Simulation summary

- CaAs2O6 (P-31m), (10-11) surface: r²SCAN adsorption energy of H2O on a metal or metalloid ion -1.12 eV, adsorption energy of CO on a metal or metalloid ion -0.38 eV, adsorption energy of CO on a metal or metalloid ion less that of H2O 0.74 eV
- monoclinic Ca<sub>2</sub>BiMnO<sub>6</sub> (P2<sub>1</sub>/c): r²SCAN shear modulus 74 GPa, Young's modulus 191 GPa
- Sr7MgAl12O24Se2 (R3m): r²SCAN net magnetic moment 0.00 μB per atom
- tetragonal LuZrCo<sub>4</sub>B<sub>4</sub> (P4/mmm): r²SCAN volume 10.6 Å³ per atom
- hexagonal YHf<sub>3</sub>N<sub>4</sub> (P6<sub>3</sub>/mmc), O<sub>i</sub> defect: r²SCAN binding energy of one added O atom 2.25 eV, volume that one added O atom takes up 11.7 Å³, change of the cell's net moment with one O atom added 0.00 μB
- orthorhombic Y<sub>2</sub>Ni<sub>2</sub>Ga (Immm), (011) face, non-spin-polarized: r²SCAN work function 2.90 eV
- 2H-TaTe<sub>2</sub>: r2SCAN+rVV10 volume 27.6 Å³ per atom [measured: TaTe2 (C2/m): volume 26.32 Å³/atom (diffraction)]
- triclinic Al(SO<sub>4</sub>)F (P-1): r2SCAN+rVV10, averaged at 300 K mean hole mass 5.39 mₑ